Computed values

HSE06+D3(BJ) run on 1T-CCl2Lu2 finished: cell volume per atom = 19.7 Å³ per atom
DFT-r2SCAN run on Mo3Ti4 (space group C2/m, monoclinic), under biaxial strain of -1.5% in the (100) plane finished: cell volume per atom = 15.9 Å³ per atom
r²SCAN+D3(BJ) run on Br3ClV (space group Pmn2_1, orthorhombic), under 2 GPa finished: cell volume per atom = 27.8 Å³ per atom
Stillinger-Weber (force field) run on Hg3Se4Te2Zn3 (space group P3m1, trigonal), under biaxial strain of +1% in the (0001) plane finished: cell volume per atom = 27.3 Å³ per atom
HSE06+D3(BJ) run on C4Cl4S3 (space group P-1, triclinic), under 4.5 GPa finished: cell volume per atom = 16.8 Å³ per atom; vs measured: C4Cl4S3 (P-1) at ambient pressure: volume = 21.18 Å³/atom (180 K, diffraction)
vdW-DF3-opt2 run on Si3GeC4 (space group Amm2) finished: cell volume per atom = 11.3 Å³ per atom
DFT-PBEsol run on Ca2NiO4 (space group I4/mmm, tetragonal), FM ordering finished: cell volume per atom = 11.2 Å³ per atom
DFT-r2SCAN run on Au3NiZr2 (space group P4mm, tetragonal) finished: cell volume per atom = 17.7 Å³ per atom
DFT-HSE06 run on BaO8P2Se (space group C2/m, monoclinic), under biaxial strain of -3% in the (001) plane finished: cell volume per atom = 13.4 Å³ per atom
r²SCAN+D3(BJ) run on ordered Ta2Se0.25S0.75 (space group I4mm, tetragonal) finished: cell volume per atom = 17.3 Å³ per atom
r²SCAN+D3(BJ)-ATM run on Ba2YAuO6 (space group P4/mmm), P4/mmm order with 67% unlike pairs finished: cell volume per atom = 15.0 Å³ per atom
DFT-PBEsol run on Ag4In4Se5S3 (space group P1), -2% biaxial strain in the (001) plane finished: cell volume per atom = 25.5 Å³ per atom